Computed values

[PW91] BiPd in P63/mmc, uniaxial strain ∥ [1-100]: +1.6%: V/N = 24 Å³ per atom; vs observed: unstrained BiPd (P63/mmc): volume 22.04 Å³/atom (diffraction)
[RPBE] NaCuSe in P4/nmm, [110] axis strained by +2.4%, remaining dimensions unchanged: lowest zone-centre optic mode frequency (negative when imaginary) = 45.07 cm-1
[PBE] TiLi2Al in Fm-3m: electronic DOS in a window of about ±0.2 eV centered on the Fermi energy = 0.585 states/eV per atom, mean magnitude of the group velocity on the Fermi surface = 3.364 10⁵ m/s
[PBEsol] cubic perovskite SrTiO3, uniaxial strain ∥ [110]: +2%: mass per unit volume = 5.098 g cm⁻³, ⟨dNN⟩ = 2.109 angstrom, shortest Ti–neighbor distance in the first coordination shell = 1.940 angstrom, maximum first-shell bond length around titanium = 1.963 angstrom, average lateral strain = -0.460 %; vs observed: unstrained SrTiO3 (perovskite, Pm-3m): density 5.12 g/cm³ (from unit-cell volume)
[PBE+D3(BJ)] trigonal Se: cell parameter a = 4.041 angstrom, c = 5.135 angstrom, mass per unit volume = 5.417 g cm⁻³, ⟨dNN⟩ = 2.445 angstrom, shortest distance between selenium and a neighbouring atom = 2.445 angstrom; vs observed: a = 4.36 Å (γ, hexagonal), density 4.81 g/cm³ (gray (metallic), hexagonal, 293 K)
[PBE+D3(BJ)] WMo2S6 in P3m1, uniaxial strain ∥ [11-20]: -2%: cell parameter a = 3.149 angstrom, c = 18.08 angstrom, mass per unit volume = 6.153 g cm⁻³, ⟨dNN⟩ = 2.391 angstrom, shortest W–neighbor distance in the first coordination shell = 2.396 angstrom, maximum first-shell bond length around tungsten = 2.413 angstrom
[PBEsol] CuPt-type GaAs0.5Sb0.5, uniaxial strain ∥ [0001]: -0.5%: calculated energy band gap = 0.0 eV; vs observed: unstrained GaAs0.5Sb0.5 (alloy, F-43m): band gap 0.81 eV
[optB88-vdW] ordered CsCl0.6Br0.4 in Immm: conduction-band effective mass = 0.37 m₀